Calculated properties

Rb₂LiHgF₆ in Fm3̄m, cubic by r2SCAN → crystallographic density D_x 5.39 g cm⁻³, energy above the convex hull of competing phases 5 meV per atom, atomisation energy per atom 3.25 eV atom⁻¹, electronic density of states at the Fermi level N(E_F) 0.41 per eV per atom
ordered Ga₀.₂₅Al₀.₇₅As in Pmn2₁, orthorhombic by r2SCAN+rVV10 → magnetic moment per atom 0.00 μ_B/atom
KAuS in Ccc2, orthorhombic by HSEsol → formation energy -0.76 eV atom⁻¹
neodymium oxide chloride in P4/nmm, tetragonal by PBE0 → cell volume per atom 18.6 Å³ per atom; vs experiment: volume = 18.25 Å³/atom (diffraction)
NiGe2O5 in R3 by r2SCAN+U → cell volume per atom 11.8 Å³ per atom
tungsten sulfide selenide in P6̄m2, hexagonal by r2SCAN+rVV10 → bulk modulus B 56 GPa
KSr₂BiTi₄O₁₂ in P4mm, tetragonal by r2SCAN → magnetic moment per atom 0.00 μ_B/atom
Tl₄BaSe₇ in P4/mbm, tetragonal by r2SCAN+rVV10 → bulk modulus B 38 GPa
In3S4 in R-3m by r2SCAN → crystallographic density D_x 4.88 g cm⁻³, energy above the convex hull of competing phases 57 meV per atom, atomisation energy per atom 3.41 eV atom⁻¹, electronic density of states at the Fermi level N(E_F) 0.14 per eV per atom
ordered Ba₀.₇₅Sr₀.₂₅O in Pm3̄m, cubic by HSE06 → calculated E_g (direct) 3.44 eV, crystallographic density D_x 5.78 g cm⁻³, energy above the convex hull of competing phases 34 meV per atom
ordered K₁.₅Na₁.₅ScIn₂O₆ in C2/m, monoclinic by a photodiode's simulation (drift-diffusion, with HSE06's gap and AMSET on r2SCAN's bands) → photodiode 3 dB bandwidth 6.33 GHz, bandwidth × quantum efficiency 6.33 GHz, photodiode saturation current density 509.1 A/cm², quantum efficiency at a wavelength of 248 nm 100 %
GeSeS(001) in Pmmn, orthorhombic, another cut by r2SCAN+D4 → surface formation energy 0.14 J/m2
Sc₂Te in Pnma, orthorhombic by r2SCAN → crystallographic density D_x 5.08 g cm⁻³, energy above the convex hull of competing phases -7 meV per atom, atomisation energy per atom 4.37 eV atom⁻¹, electronic density of states at the Fermi level N(E_F) 0.80 per eV per atom
Na3BaNiBi5 in P4/nmm by r2SCAN+rVV10 → formation energy -0.43 eV atom⁻¹
B4 magnesium monoxide by r2SCAN0 → magnetic moment per atom 0.00 μ_B/atom
In7HfO12 in R-3 by r2SCAN → bulk modulus B 162 GPa